- MoSSe, 2D form: HSE06@PBE theoretical E<sub>g</sub> (direct) 2.268 eV
- 1T-stannic selenide (P-3m1), +2% (0001) biaxial strain: HSE06+D3(BJ) theoretical E<sub>g</sub> (direct) 1.012 eV [expt.: unstrained SnSe2 (P-3m1): smallest direct gap 1.62 eV (optical measurement)]